When orthorhombic AlGa2NP2 [Imm2, #44] is calculated with DFT-PBEsol, the energy of formation is -0.5 eV per atom.

We ran rev-vdW-DF2 on monoclinic ordered Sn0.5Ge0.5S0.5Se0.5 [P21/m, #11] (biaxially strained by -1.5% in the (001) plane) and found that its longest distance from Ge to its first shell of neighbours is 2.629 Å.

We ran GW (G₀W₀@PBE) on monoclinic PtHfS4 [P2/m, #10] (+2% biaxial strain in (100), no Poisson relaxation) (remark: doubtful: the step to a band edge, which was taken from another method's bands, may not hold here) and found that its calculated smallest direct gap is 1.602 eV.

When a sheet of BiI3 is calculated with DFT-HSE06, the ionization potential is 7.2 eV.

When trigonal BeCdSSe [P3m1, #156] is calculated with RPBE, the mean electron mass is 0.16 electron masses.

When hexagonal PbZn [P-6m2, #187] is calculated with PET-MAD-S 1.6 (machine-learned potential), the energy of formation is 0.2 eV per atom.

We ran DFT-PBEsol on cubic Zn3Cu3P4 [P-43m, #215] and found that its lattice constant a is 5.449 Å, its density is 5.241 g/cm³ and its mean distance to the nearest neighbour is 2.342 Å.

We ran DFT-PBEsol on 4H diamond (C) [P63/mmc] and found that its volume is 6 Å³ per atom. When C (Fd-3m) is measured, the volume is 5.67 Å³/atom (293 K, diffraction).

We ran DFT-PBEsol on 4H-Ag and found that its lattice constant a is 2.868 Å, its lattice constant c is 9.355 Å, its density is 10.75 g/cm³ and its mean distance to the nearest neighbour is 2.866 Å. Experimentally, Ag (P63/mmc) has a = 2.886, c = 10 Å (diffraction). Experimentally, Ag (Fm-3m) has a density of 10.49 g/cm³ (at STP).

When tetragonal Ag2Ta [I4/mmm, #139] (pressure: 9 GPa) is calculated with EAM (force field) (remark: doubtful: it relaxed to a cell whose proportions differ from the given one's by over 8%), the volume is 16 Å³ per atom.

We ran DFT-r2SCAN on ZrSi2O6 [C222] (at 4 GPa) and found that its volume is 16 Å³ per atom.

When rhombohedral V2CSi [R-3m, #166] is calculated with PET-MAD-S 1.6 (machine-learned potential), the elastic constant C44 is 109.0 GPa, the Poisson's ratio (Hill average) is 0.251, the longitudinal speed of sound in a polycrystal is 7.837 km/s, the transverse speed of sound in a polycrystal is 4.520 km/s and the elastic Debye temperature is 664.6 K.

We ran GW (G₀W₀@PBEsol) on ZnTe [F-43m] and found that its calculated smallest direct gap is 2.235 eV. Experiment gives it a band gap of 2.26 eV (298 K).

We ran optB88-vdW on Mn2Ge2Se2TeS [Pm] (remark: not the ground state; doubtful: it includes the strain energy of another functional's geometry) and found that its energy of formation is -0.3 eV per atom.

When monoclinic AlIn3Sc3N7 [Cm, #8] (biaxially strained by +2% in the (001) plane) is calculated with mBJ, the hole mass (harmonic mean over directions) is 1.028 m_e.

When monoclinic Cu7InO4 [C2/m, #12] (uniaxially strained by +1% along [001]) is calculated with DFT-PBE, the hole mass (harmonic mean over directions) is 1.521 m_e, the energy relative to the unstrained cell is 0.101 meV/atom and the uniaxial stress, positive in tension is 0.211 GPa.

When Sn2S3Se [P3m1] (+1.5% shear strain between [11-20] and [1-100]) is calculated with r2SCAN+rVV10, the calculated band gap is 0.8 eV.

When Cs4Ge3S3 [Fmm2] is calculated with PET-OMat-S (machine-learned potential) (remark: without LO-TO splitting), the top optical phonon is 352 cm⁻¹.

When tetragonal ZrGeO4 [I-4m2, #119] is calculated with DFT-PBE (remark: doubtful), the hole mass (harmonic mean over directions) is 7.196 m_e.

When In [Im-3m] (-1% uniaxial strain along [111]) is calculated with DFT-PBE, the volume is 27 Å³ per atom. Experimentally, unstrained In (I4/mmm) has a volume of 26.02 Å³/atom (diffraction).

When NbSbO5 [Cc] (-2.4% biaxial strain in the (001) plane) is calculated with MACE-MPA-0 (machine-learned potential), the energy relative to the unstrained cell is 10.20 meV/atom and the mean in-plane stress, positive in tension is -5.632 GPa.

When B20 CoSi [P213] (+2.4% biaxial strain in the (111) plane) is calculated with PET-OMat-S+D3(BJ) (machine-learned potential) (remark: without LO-TO splitting), the top optical phonon is 444 cm⁻¹. Experiment gives unstrained CoSi (B20 cubic, P213) a highest zone-centre phonon of 423.4 cm⁻¹ (single crystal, 40 K, inelastic neutron scattering).

We ran DFT (LDA) on tetragonal Al3AsSb2 [I-4m2, #119] and found that its bulk modulus is 61 GPa.

When MoFeAl6 [C2/m] is calculated with DFT (LDA), the volume is 14 Å³ per atom.